First-principles data

* trigonal AgAlSe$_2$ [P3m1]: r2SCAN+rVV10 calculated max. energy gap near E$_F$ 1.476 eV, calculated HOMO-LUMO gap 1.476 eV [experimental value: AgAlSe2 (I-42d): band gap = 2.55 eV]
* wolframite-type GaTaO$_4$: SCAN0 calculated max. energy gap near E$_F$ 6.240 eV, calculated HOMO-LUMO gap 6.240 eV [experimental value: band gap = 4.61 eV (powder, diffuse reflectance)]
* MgZn6O7 [Imm2], neutral O interstitial, 28-atom cell: DFT-r2SCAN calculated max. energy gap near E$_F$ 1.593 eV, calculated HOMO-LUMO gap 1.593 eV
* hexagonal Ga$_2$S$_3$, substitutional Pb on the Ga site (PbGa) (site 2 of 2), 1 in 12: DFT-HSE06 calculated max. energy gap near E$_F$ 1.645 eV, calculated HOMO-LUMO gap 0.705 eV, M$_{tot}$ per cell 1 μ_B, largest on-site spin moment 0.247 μ_B [experimental value: undoped Ga2S3 (monoclinic, Cc): band gap = 3.05 eV (single crystal, 300 K, thermoreflectance)]
* monoclinic MgCdZn$_2$Te$_4$ [Pm], substitutional As on the Te site (AsTe) (next to 1 Cd, 2 Mg and 1 Zn), 25% As: DFT-HSE06 calculated max. energy gap near E$_F$ 1.751 eV, calculated HOMO-LUMO gap 0.000 eV
* monoclinic AuPO$_4$ [C2/c], substitutional Ge on the Au site (GeAu), 1 in 6: HISS calculated max. energy gap near E$_F$ 2.816 eV, calculated HOMO-LUMO gap 2.816 eV, M$_{tot}$ per cell 1 μ_B, largest on-site spin moment 0.661 μ_B
* monoclinic Pb$_6$Cd$_2$SeTe$_7$ [Pm], neutral Cd-on-Pb antisite (CdPb) (site 6 of 6), 32-atom cell: DFT-HSE06 calculated max. energy gap near E$_F$ 0.955 eV, calculated HOMO-LUMO gap 0.955 eV
* GeSiO4 [P2221], neutral O vacancy (next to 1 Ge and 1 Si), 24-atom cell: DFT (LDA) calculated max. energy gap near E$_F$ 4.332 eV, calculated HOMO-LUMO gap 4.332 eV
* monoclinic MgY$_2$ZrO$_6$ [P2$_1$/c], neutral missing O atom (VO) (site 3 of 3), 40-atom cell: DD-RSH-CAM calculated max. energy gap near E$_F$ 4.259 eV, calculated HOMO-LUMO gap 3.116 eV
* tetragonal GaAl$_2$N$_3$ [I$\bar{4}$m2]: DFT-PBEsol calculated max. energy gap near E$_F$ 3.141 eV, calculated HOMO-LUMO gap 3.141 eV [experimental value: GaAl2N3 (alloy, P63mc): band gap = 4.87 eV (film, optical transmittance and reflectance)]
* monoclinic Cu$_2$CdSiS$_2$Te$_2$ [C2], substitutional Br on the Te site (BrTe), 1 in 8: DFT-HSE06 calculated max. energy gap near E$_F$ 0.929 eV, calculated HOMO-LUMO gap 0.000 eV
* cubic BAs [F-43m], Bi substituting for As, 1 in 27: DFT-HSE06 calculated max. energy gap near E$_F$ 1.768 eV, calculated HOMO-LUMO gap 1.768 eV [experimental value: undoped BAs (zincblende, F-43m): band gap = 1.82 eV]